## CO$_{4}$Sn in C2/m
HSE06@PBE results
calculated band gap: 3.23 eV

## rhombohedral barium titanate, +3% (0001) biaxial strain
DFT-LDA results
calculated band gap: 2.66 eV
experiment: unstrained BaTiO3 (tetragonal, P4mm): band gap = 3.3 eV

## BiCuOTe in P4/nmm, -0.5% (001) biaxial strain
GGA-PBE results
calculated band gap: 0.00 eV
experiment: unstrained BiCuOTe (P4/nmm): band gap = 0.4 eV (optical measurement)

## InSb$_{3}$Te$_{6}$, free-standing 2D crystal
HSE06@PBE results
calculated band gap: 0.55 eV

## GeMg$_{2}$O$_{6}$Ti in R3, -2% (0001) biaxial strain
HSE06 hybrid DFT results
calculated band gap: 5.21 eV

## O$_{6}$Si$_{2}$Zr in C222, +4.5% (010) biaxial strain
PBE0 results
calculated band gap: 7.05 eV

## GeSi$_{3}$Sn$_{2}$ in I$\bar{4}$m2
GGA-PBEsol results
calculated band gap: 0.19 eV

## GeSe (germanium selenide), free-standing 2D crystal
HSE06 hybrid DFT results
calculated band gap: 1.25 eV

## SnS$_{2}$ (tin disulfide) in Fd$\bar{3}$m
HSE06@PBE results
calculated band gap: 2.02 eV
experiment: SnS2 (P-3m1): band gap = 2.31 eV

## ordered ZnS$_{0.25}$Se$_{0.5}$Te$_{0.25}$ in Pmm2, under uniaxial strain of -2% in the [100] direction
GLLB-SC results
calculated band gap: 1.89 eV

## Sn5Ge3O8 in Imm2, +2.25% biaxial strain in the (001) plane, other dimensions held
DFT-LDA results
calculated band gap: 0.66 eV

## ZrSSe in P3m1
PBE0 results
calculated band gap: 1.74 eV
experiment: ZrSSe (alloy, P-3m1): band gap = 1.32 eV (optical absorption)

## HfGeO$_{4}$ (hafnium germanate) in Cmmm, lattice parameters set to TiGeO$_{4}$ values
GGA-PBE results
calculated band gap: 1.96 eV

## Al$_{2}$AsGaP$_{2}$ in Imm2
GGA-PBEsol results
calculated band gap: 1.32 eV

## Ge3N4 in I-43d, -2.25% biaxial strain in the (110) plane, other dimensions held
HSE06@PBE results
calculated band gap: 3.45 eV

## tetragonal silver gallium sulfide
PBE0@PBE results
calculated band gap: 2.75 eV
experiment: band gap = 2.73 eV (chalcopyrite, 300 K)

## TaSbO5 in Cmmm
GGA-PBE results
calculated band gap: 0.55 eV

## Rb2NaBiCl6 in P4/mmm, +2% biaxial strain in the (001) plane, other dimensions held
GGA-PBE results
calculated band gap: 1.62 eV

## Mo$_{2}$Se$_{8}$TaW in Pmm2, -1.2% (010) biaxial strain
PBE+D3(BJ) results
calculated band gap: 0.00 eV

## BiMnSbTe$_{4}$, free-standing 2D crystal
HSEsol results
calculated band gap: 1.04 eV

## TaW$_{3}$ in Ama2
optB88-vdW results
calculated band gap: 0.00 eV

## α-quartz silica in P3$_{2}$21
GW (G0W0 from PBE) results
calculated band gap: 8.70 eV
experiment: band gap = 9.3 eV (quartz, single crystal, 298 K, indirect)

## ordered ZnSnP$_{1.5}$As$_{0.5}$ in C2, -1% (010) biaxial strain
GGA-PBEsol results
calculated band gap: 0.58 eV

## AlBNP in P3m1
PBE+D3(BJ) results
calculated band gap: 0.00 eV